Computed values

r2SCAN+rVV10 run on C11H17N5S2 (P-1) finished: volume = 9.4 Å³ per atom
r2SCAN meta-GGA run on Fe2RhAl3 (P4/mmm) finished: volume = 12.8 Å³ per atom
r2SCAN+U run on monoclinic LiCaPuF8 (lithium calcium plutonium fluoride) (C2) finished: volume = 13.0 Å³ per atom
r2SCAN meta-GGA run on tetragonal Sr2Au3In4Bi intermetallic (P-4m2) finished: volume = 26.5 Å³ per atom
r2SCAN meta-GGA run on tetragonal Ir2TaAl intermetallic (P4/mmm) finished: volume = 14.6 Å³ per atom
r2SCAN meta-GGA run on trigonal AcScUO6 (actinium scandium uranium oxide) (P-31c) finished: volume = 15.8 Å³ per atom
r2SCAN meta-GGA run on tetragonal Hf2FeIr intermetallic (P4/mmm) finished: volume = 16.6 Å³ per atom
r2SCAN meta-GGA run on FeCo3Ge (Cmcm) finished: volume = 11.4 Å³ per atom
r2SCAN+rVV10 run on orthorhombic PrFe(CN)6·4H2O (Cmcm) finished: volume = 12.5 Å³ per atom [experiment: volume = 12.84 Å³/atom (173 K, diffraction)]
r2SCAN meta-GGA run on orthorhombic La2Fe5Si4 (lanthanum iron silicide) (Fmmm) finished: volume = 16.7 Å³ per atom
r2SCAN+U run on tetragonal NaTl2TiF6 (sodium thallium titanium fluoride) (I4/mmm) finished: volume = 15.4 Å³ per atom
r2SCAN meta-GGA run on La6C2NSe3 (C2/m) finished: volume = 24.2 Å³ per atom
r2SCAN meta-GGA run on monoclinic Y6SnAs3S2 (C2/m) finished: volume = 24.5 Å³ per atom
r2SCAN+rVV10 run on tetragonal Cs2CuAuI6 (cesium copper gold iodide) (I4/mmm) finished: volume = 39.0 Å³ per atom
r2SCAN+rVV10 run on monoclinic RbHgInI2 (rubidium mercury indium iodide) (C2/m) finished: volume = 40.3 Å³ per atom
r2SCAN meta-GGA run on orthorhombic V5CP2 (Pbam) finished: volume = 11.6 Å³ per atom